Computed values

C14H8S6 (space group #14), at p = 2 GPa
functional: HSE06+D3(BJ)
remark: without LO-TO splitting
highest zone-center phonon frequency: 3317 cm-1

L12 TiPd3
functional: hybrid DFT (HSE06)
remark: doubtful: the average over energy may be far from the value at the Fermi level itself, and can even change the other way
density of states within about 0.4 eV of the Fermi level: 0.529 states/eV per atom

AlScPt2Ga2 (space group #164)
functional: DFT (PBEsol)
volume: 15.9 Å³/atom

keatite (silica), ε = -4.5% along [110], all other strain components zero
functional: hybrid DFT (HSE06)
calculated smallest direct gap: 7.580 eV
lab value: unstrained SiO2 (P42/mnm): optical gap 8.75 eV (single crystal, 290 K, optical absorption threshold)

RbCl3 (space group #166)
functional: DFT (PBEsol)
remark: doubtful
hole mass (harmonic mean over directions): 2.178 m_e

MgZn2HgSe4 (space group Aem2)
functional: hybrid DFT (HSE06)
calculated band gap: 1.86 eV

Sr2CoPd3Ge4 (space group #115)
functional: DFT (r2SCAN)
net magnetic moment: 0.15 μB/atom

UAu2B2C (space group #139)
functional: DFT (r2SCAN)
formation energy: -0.10 eV/atom

KRhS2 (space group R3m)
functional: DFT (r2SCAN)
formation energy: -0.96 eV/atom

LaLuSi2 (space group Amm2)
functional: PET-OMat-S (machine-learned potential)
lowest optical phonon at the zone centre (negative if imaginary): 105.8 cm⁻¹

Ca4HfPtO8 (space group #10), -4.5% biaxial strain parallel to (010)
functional: hybrid DFT (HSE06)
calculated band gap: 2.58 eV

Ti6Sc2N (space group #164)
functional: DFT (PBEsol)
remark: without LO-TO splitting
highest zone-center phonon frequency: 582 cm-1